Computed values

[PBE+U] PbPdGd (#194): volume = 23.9 Å³/atom
[LDA] t-HfO2: volume = 10.6 Å³/atom; vs measured: HfO2 (P21/c): volume 11.53 Å³/atom (diffraction)
[PBE+D3(BJ)] VBiSe2Te2 (#10): volume = 26.3 Å³/atom
[SevenNet-l3i5 (machine-learned potential)] MnCaF4 (#140), biaxially strained by +2.4% in the (001) plane: volume = 13.8 Å³/atom
[PBEsol] Mn3SeO6 (R3): volume = 10.7 Å³/atom
[PBE+D3(BJ)] ordered Mo0.5W0.5Se2 (#187): volume = 19.7 Å³/atom
[r2SCAN+rVV10] ordered Sn0.25Ge0.75 (#115): volume = 25.5 Å³/atom
[PET-MAD-S 1.6 (machine-learned potential)] AlF3 (Pm-3m), -3% biaxial strain in the (001) plane: volume = 11.0 Å³/atom; vs measured: unstrained AlF3 (R-3c): volume 10.92 Å³/atom (diffraction)
[PBEsol] LaBiAl2O6 (P42/mcm), at 4 GPa: volume = 10.5 Å³/atom
[MACE-MPA-0 (machine-learned potential)] MnTe (#194): volume = 23.9 Å³/atom; vs measured: volume 24.89 Å³/atom (diffraction)
[r²SCAN] ordered Hf0.2Zr0.8N (#71): volume = 12.0 Å³/atom
[r²SCAN] B2 RuTi (#221), under 2.5 GPa: volume = 14.3 Å³/atom; vs measured: RuTi (Pm-3m) at ambient pressure: volume 14.42 Å³/atom (diffraction)
[PBE] AlGaAsSb (#25): volume = 27.2 Å³/atom
[PBE] MgZn4O5 (R-3m): volume = 10.1 Å³/atom
[PBE] B3 BeS: volume = 14.5 Å³/atom
[rigid-ion Morse (force field)] TiSiO4 (#51): volume = 20.0 Å³/atom
[GFN1-xTB (tight binding)] W2S3Se (P3m1): volume = 17.4 Å³/atom
[optB88-vdW] Heusler InAg2Li: volume = 18.2 Å³/atom; vs measured: volume 17.72 Å³/atom (diffraction)
[EAM (force field)] W3MoFe8 (P3m1): volume = 12.9 Å³/atom
[MACE-MPA-0 (machine-learned potential)] In6O (#166): volume = 32.7 Å³/atom
[revPBE+D3(BJ)] bromargyrite (AgBr): volume = 23.1 Å³/atom; vs measured: volume 24.04 Å³/atom (diffraction)
[SevenNet-l3i5 (machine-learned potential)] Co3Fe4 (#146), under 10 GPa: volume = 10.7 Å³/atom
[PET-MAD-S 1.6+D3(BJ) (machine-learned potential)] δ-GaSe (#186): volume = 24.4 Å³/atom; vs measured: volume 24.41 Å³/atom (diffraction)
[PBEsol+D3(BJ)-ATM] ZnTlMg2 (#216): volume = 20.0 Å³/atom
[PET-MAD-S 1.6 (machine-learned potential)] Al3Ga2Sb2As3 (#160): volume = 25.3 Å³/atom
[r²SCAN] GaBP2 (#156): volume = 15.8 Å³/atom
[PBE] Ni4PtCoFe4 (#6): volume = 11.8 Å³/atom
[PBE] antifluorite Na2Se (Fm-3m), -1% uniaxial strain along [001]: volume = 26.5 Å³/atom; vs measured: unstrained Na2Se (Fm-3m): volume 26.31 Å³/atom (diffraction)
[PBEsol] Ni7Fe3Mn2 (#69), biaxially strained by +0.5% in the (001) plane: volume = 10.9 Å³/atom
[r²SCAN] Ti2ZrHfSi4 (#47), under 5 GPa: volume = 15.5 Å³/atom
[PET-MAD-S 1.6+D3(BJ) (machine-learned potential)] Cd4Zn2S5Te (P3m1): volume = 24.4 Å³/atom
[PBEsol] AlCu (P4/mmm), -2.25% uniaxial strain along [110]: volume = 13.0 Å³/atom; vs measured: unstrained AlCu (C2/m): volume 14.03 Å³/atom (diffraction)